DFT results

DFT (PBEsol) predicts that hexagonal Sc2FeO3S in P-6m2, #187 has a density of states within about 0.4 eV of the Fermi level of 0.264 states/eV per atom, a spin polarisation near the Fermi level of -70.25 % and a largest spin moment on one atom of 3.417 μB. MS2 predicts that a 2D form of rhombohedral GeSb2Se2Te2 in R3m, #160 (thickness of 2 layers) (remark: doubtful) has an ionization energy of 5.2 eV. r2SCAN meta-GGA predicts that the (001) facet of fcc platinum (film 21.8 angstroms in thickness) has a density of states within about 0.2 eV of the Fermi level of 1.818 states/eV per atom. PET-OMat-S (machine-learned potential) predicts that Sr2Pd3Pt in R-3m has a shear modulus (Hill average) of 34.75 GPa, a Young's modulus (Hill average) of 91.97 GPa, a highest zone-centre vibration of the computed cell of 196.9 cm⁻¹, an energy of mixing from SrPt2 and SrPd2 in the Fd-3m structure of -3.369 meV/atom, a Poisson's ratio (Hill average) of 0.323 and a longitudinal speed of sound in a polycrystal of 3.799 km/s. DFT (PBE) gives orthorhombic ZrTiN in Pmn21, #31 a lattice constant a of 3.176 Å, a lattice constant b of 5.203 Å, a lattice constant c of 5.200 Å, a density of 5.916 g/cm³, a mean distance to the nearest neighbour of 2.152 Å and a shortest distance between two atoms of 2.100 Å. DFT (PBE) gives the (11-20) facet of WZ aluminum arsenide (film 8.1 angstroms in thickness) a mean distance to the nearest neighbour of 2.447 Å, a distance between the film's outermost nuclei of 6.504 Å and a shortest distance between two atoms of 2.426 Å. DFT-LDA predicts that trigonal GaAlSbP in P3m1, #156 has a density of states within about 0.4 eV of the Fermi level of 0.088 states/eV per atom. SevenNet-l3i5 (machine-learned potential) gives rhombohedral InCu3O2 in R-3m, #166 an elastic constant C44 of 10.07 GPa, a Poisson's ratio (Hill average) of 0.404, a longitudinal speed of sound in a polycrystal of 3.352 km/s, a transverse speed of sound in a polycrystal of 1.347 km/s and an elastic Debye temperature of 182.3 K. DFT (PBEsol) predicts that P substituting for O in monoclinic Ge2N2O in Cm, #8 (1-in-6 replacement) has a substitution energy of 4.5 eV. HSE06@PBE predicts that the (10-10) facet of wurtzite gallium nitride in P63mc, #186 (film 5.5 angstroms in thickness) has an electron affinity of 3.5 eV. Experiment gives the (10-10) surface of GaN (P63mc) an electron affinity of 4.06 eV ((10-10) face, scanning tunnelling spectroscopy in vacuum). PET-MAD-S 1.6 (machine-learned potential) gives the (11-20) facet of trigonal SiSn in P3m1, #156 (slab thickness 6.4 Å, H-passivated) a surface energy relative to the bulk and H2 molecules of 0.397 J/m². B3LYP predicts that P substituting for O (next to 4 Zn) in MgZn3O4 in P-4m2 (1 in 16) has a computed widest gap near the Fermi level of 0.724 eV, a computed gap between filled and empty levels of 0.000 eV and a largest spin moment on one atom of 0.289 μB. When MgZn3O4 (alloy, P63mc) is measured, the band gap is 3.83 eV (film, optical absorption). DFT (PBEsol) gives the (010) surface of Ag2PdO2 in Immm (4.6 Å film) (remark: doubtful: it includes the strain energy of another functional's geometry) a surface energy of 1.0 J/m2. MEAM (force field) gives CoCu2 in Fm-3m (remark: without LO-TO splitting) a top optical phonon of 275 cm-1. r2SCAN meta-GGA gives Al substituting for Sn in cubic SnSe2O6 in Pa-3, #205 (1-in-4 replacement) a lattice constant a of 8.137 Å, a mean distance from the doped site to its 6 nearest neighbours of 1.889 Å and a change in volume per atom of -3.409 %. LAK predicts that a neutral Sb-on-S antisite defect in cubic CoSbS (cobalt antimony sulfide) in P213, #198 (24-atom supercell, elemental reference states) (remark: doubtful: it includes the strain energy of another functional's geometry) has a defect formation energy of 3.0 eV. HSEsol gives tetragonal SnGeO2 in P4/nmm, #129 a computed widest gap near the Fermi level of 1.223 eV and a computed gap between filled and empty levels of 1.223 eV. DFT (PBEsol) gives monoclinic Nb4As3P in Cm, #8 a density of states within about 0.2 eV of the Fermi level of 0.157 states/eV per atom. DFT (PBE) predicts that a (010) thin film of Ba2AlSb (around 10 Å in thickness, indices relative to the ordered structure's axes, outermost Sb exchanged for P) has a density of states within about 0.2 eV of the Fermi level of 0.864 states/eV per atom. rSCAN predicts that the (110) facet of BC8 germanium (slab thickness 9.8 Å, H-passivated) (remark: doubtful: it includes the strain energy of another functional's geometry) has a surface energy relative to the bulk and H2 molecules of 0.326 J/m². DFT (PBE) predicts that the (110) facet of tetragonal BaWO4 (barium tungstate) in I41/amd, #141 (film 8.5 angstroms in thickness) has an electron affinity of 2.4 eV. DFT (PBE) predicts that monoclinic Ga2Al2GeO8 in C2/m, #12 has a hole mass (harmonic mean over directions) of 2.829 m_e. DFT (PBEsol) gives a (010) film of TiIrSi2 (about 9 Å thick (on the ordered crystal's own axes)) a work function of 4.8 eV. r2SCAN meta-GGA gives a neutral Cs vacancy in Laves phase CsBi2 in Fd-3m, #227 (calculated in a cell of 24 atoms) a mean outward shift of the defect site's first shell of neighbours of -0.109 Å and a largest shift of a host atom of 0.150 Å. HSEsol gives the (0001) surface of trigonal Te in P3121 (5.9 Å film) a computed band gap of 0.7 eV. In the lab, bulk Te (P3221) shows a band gap of 0.33 eV. rSCAN predicts that a neutral Sn vacancy in vacancy-ordered double perovskite Rb2SnCl6 in Fm-3m (36-atom cell) (remark: doubtful: the run may have ended in a false, metastable or unconverged electronic or spin state) has a net spin moment of the cell of 4 μB and a largest spin moment on one atom of 0.649 μB. DFT (PBE) predicts that monoclinic Cs5KZnSe4 in Cc, #9 has an energy of formation of -1.1 eV/atom. EAM (force field) gives the (100) facet of monoclinic Au2Cu5 in C2/m, #12 (film 4.4 angstroms in thickness) a surface energy of 1.7 J/m2. PBE+D3(BJ) predicts that trigonal ZrSSe in P3m1, #156 has a volume of 23 Å³/atom. SCAN predicts that a neutral O vacancy in cubic BaZrO3 in Pm-3m (40-atom cell) (remark: doubtful) has a net spin moment of the cell of 0.250 μB and a largest spin moment on one atom of 0.018 μB. PET-MAD-S 1.6 (machine-learned potential) gives the (010) facet of orthorhombic TiW in Cmmm, #65 (film 11.4 angstroms in thickness) a surface energy of 2.6 J/m2. DFT-LDA predicts that a neutral P vacancy (site 1 of 5) in monoclinic Ga2Al3P5 in Cm, #8 (30-atom supercell, elemental reference states) (remark: doubtful: it includes the strain energy of another functional's geometry) has a defect formation energy of 3.9 eV.